Simulation summary

According to MACE-MPA-0 (machine-learned potential), trigonal Ru2RhCo3 in P3m1 has a bulk modulus B_0 of 241 GPa. According to MACE-MPA-0 (machine-learned potential), Zr3ZnO in Cmcm has a bulk modulus B_0 of 142 GPa. According to PET-OMat-S (machine-learned potential), SrAuCuGe2 in I-4m2 has a bulk modulus B_0 of 65 GPa. According to DFT-PBEsol, Ti5C4O in Immm has a bulk modulus B_0 of 259 GPa. According to SevenNet-0 (machine-learned potential), Ti2NbGe2 in P4/mbm has a bulk modulus B_0 of 137 GPa. According to DFT-PBEsol, BeCdHgS3 in P3m1 has a bulk modulus B_0 of 66 GPa. According to PET-OMat-S (machine-learned potential), L10 TaIr has a bulk modulus B_0 of 261 GPa. At the PET-OMat-S (machine-learned potential) level, rhombohedral ordered Zn0.75Cd0.25S0.25Te0.75 in R3m shows a bulk modulus B_0 of 45 GPa. According to DFT-HSE06, monoclinic YLuSi2 in Pm has a bulk modulus B_0 of 97 GPa. At the DFT-PBEsol level, tetragonal ordered Sn0.8Ge0.2Te in I4 shows a bulk modulus B_0 of 44 GPa. When Sn0.8Ge0.2Te (alloy, Fm-3m) is measured, the bulk modulus is 36.89 GPa (diamond-anvil synchrotron X-ray diffraction at room temperature). According to DFT-PBEsol, triclinic LiInF3 in P-1 has a bulk modulus B_0 of 27 GPa. At the MACE-MPA-0 (machine-learned potential) level, rhombohedral KZrTe2 in R3m shows a bulk modulus B_0 of 31 GPa. At the DFT-PBEsol level, trigonal Zn3Si2GeC3S3 in P31m shows a bulk modulus B_0 of 130 GPa. According to Stillinger-Weber (force field), monoclinic ordered Cd0.6Zn0.4Se0.6S0.4 in Cm has a bulk modulus B_0 of 65 GPa. According to DFT-PBEsol, monoclinic CoCu5 in Pm has a bulk modulus B_0 of 176 GPa. According to DFT-PBEsol, monoclinic Ti5Pt in P2/m has a bulk modulus B_0 of 143 GPa. According to DFT-PBEsol, Ga3Al4N3As4 in Imm2 has a bulk modulus B_0 of 102 GPa. According to rigid-ion Morse (force field), monoclinic BaSrSn3O8 in Cm has a bulk modulus B_0 of 91 GPa. At the PET-MAD-S 1.6 (machine-learned potential) level, monoclinic Mo5Ag in C2/m shows a bulk modulus B_0 of 203 GPa. According to DFT-PBEsol, PdPt5B4 in C2 has a bulk modulus B_0 of 254 GPa. At the DFT-PBEsol level, cubic TiNbMnRu in F-43m shows a bulk modulus B_0 of 235 GPa. At the MACE-MPA-0 (machine-learned potential) level, Ag2Cu5 in R-3m shows a bulk modulus B_0 of 113 GPa. According to PET-OMat-S (machine-learned potential), AgInSbS4 in Imma has a bulk modulus B_0 of 58 GPa. At the MACE-MPA-0+D3(BJ) (machine-learned potential) level, triclinic ordered Mg0.375Zn0.5Cd0.125S0.25Se0.25Te0.5 in P1 shows a bulk modulus B_0 of 51 GPa.